Calculated properties

| Compound | Symmetry | System | experimental value | Theory | Remark | Energy of formation [eV/atom] |
|---|---|---|---|---|---|---|
| cubic Ca$_{3}$SiO | No. 221 | - | - | DFT (LDA) | - | -1.68 |
| monoclinic NbSn$_{2}$S$_{6}$ (niobium tin sulfide) | No. 12 | - | - | TM | doubtful: it includes the strain energy of another functional's geometry | -0.69 |
| TlSe-type InGaSe$_{2}$ | - | started as I4/mcm | - | DFT (r2SCAN) | - | -0.59 |
| hexagonal intermetallic MoMnNi$_{6}$ | No. 187 | - | - | DFT-PBEsol | - | -0.07 |
| rhombohedral AsTe$_{2}$ | No. 166 | - | - | optB86b-vdW | - | 0.06 |
| cubic magnesium iron hydride | No. 225 | - | formation enthalpy = -232 kJ/mol (from the van 't Hoff equation) | PET-OMat-S (machine-learned potential) | - | -0.31 |
| Pb2HgSnS4 | R-3m | - | - | DFT (r2SCAN) | - | -0.46 |
| joséite-B (Bi$_{4}$Te$_{2}$S) | - | - | - | vdW-DF3-opt2 | - | -0.23 |
| Sn2CdS3 | Cmmm | Amm2 order | - | r2SCAN+D3(BJ) | - | -0.56 |
| triclinic Li$_{2}$SnI$_{4}$ (lithium tin iodide) | No. 2 | P-1 order | - | PET-OMAD-S+D3(BJ) (machine-learned potential) | - | -1.21 |
| monoclinic VOI | No. 13 | - | - | rVV10 | - | -1.64 |
| rhombohedral Cd$_{3}$Sn$_{4}$S$_{3}$Se$_{4}$ | No. 160 | - | - | MACE-MPA-0 (machine-learned potential) | - | -0.45 |
| tetragonal intermetallic PtNi$_{4}$Al$_{5}$ | No. 83 | - | - | RPA@r2SCAN | doubtful: it includes the strain energy of another functional's geometry | -0.66 |
| orthorhombic intermetallic BaCaMg$_{4}$Bi$_{4}$ | No. 65 | - | - | DFT (r2SCAN) | - | -0.65 |
| Ta3VNi2 | Fmm2 | - | - | DFT (LDA) | doubtful: it includes the strain energy of another functional's geometry | -0.16 |
| rhombohedral LiLaTi$_{2}$O$_{6}$ (lithium lanthanum titanium oxide) | No. 146 | - | - | DFT-PBEsol | - | -3.14 |
| ZnHg4S5 | P3m1 | - | - | DFT-PBEsol | - | -0.28 |
| monoclinic PtAuSe$_{2}$ (platinum gold selenide) | No. 10 | - | - | DFT (LDA) | - | 0.04 |
| rhombohedral Sr$_{4}$Te$_{3}$ (strontium telluride) | No. 166 | - | - | MACE-MPA-0+D3(BJ) (machine-learned potential) | - | -1.45 |
| rhombohedral HfZrVTe$_{6}$ (hafnium zirconium vanadium telluride) | No. 146 | - | - | vdW-DF | doubtful: it includes the strain energy of another functional's geometry | -0.64 |
| Sr3TiSiO7 | I4mm | - | - | DFT (r2SCAN) | - | -3.21 |
| orthorhombic AlB$_{4}$P$_{5}$ | No. 44 | - | - | DFT (r2SCAN) | - | -0.38 |
| Au5Cd4 | I4/mmm | - | - | OFR2 | doubtful: it includes the strain energy of another functional's geometry | -0.13 |
| ZrIr2Si2 | I4/mmm | - | - | hybrid DFT (HSE06) | doubtful: it includes the strain energy of another functional's geometry | -1.11 |